DFT results

formula  symmetry  system  theory  result  experiment
NiCu2Sn4  R-3m, rhombohedral  -4.5% equibiaxial strain in (0001)  DFT-r2SCAN  calculated band gap 0.00 eV  -
CsRb2MnO4  I-42m, tetragonal  pressure: 0.5 GPa  DFT-HSE06  calculated band gap 3.77 eV  -
NaFeAlH6  P312, trigonal  -  WC  mean electron effective mass 1.11 electron masses  -
ordered SnSe0.25S0.75  Cm, monoclinic  Cm atomic arrangement with 40% mixed pairs  evGW0@r2SCAN  calculated band gap 0.55 eV  SnSe0.25S0.75 (alloy, orthorhombic, Pnma): smallest direct gap = 1.2 eV (film, UV-Vis transmission)
ordered TiTaS0.5Se3.5  P3m1, trigonal  fixed Hf2Ta2SSe7 cell  HSE06+D3(BJ)  density of states within about 0.4 eV of the Fermi level 0.357 states/eV per atom  -
LaHfNO2  I212121, orthorhombic  pressure: 2.5 GPa  DFT-r2SCAN  volume 13.6 Å³ per atom  -
LaNiSb  P63/mmc  -  DFT-r2SCAN  lattice constant a 4.399 Å; lattice constant c 8.521 Å; density 7.428 g/cm³; mean distance to the nearest neighbour 2.798 Å; shortest distance from Sb to its first shell of neighbours 2.540 Å; longest distance from Sb to its first shell of neighbours 2.540 Å  a = 4.406, c = 8.396 Å (X-ray powder diffraction)
rock-salt silicon carbide  Fm-3m, cubic  -  DFT-PBEsol  volume 8.2 Å³ per atom  SiC (R3m): volume = 10.35 Å³/atom (diffraction)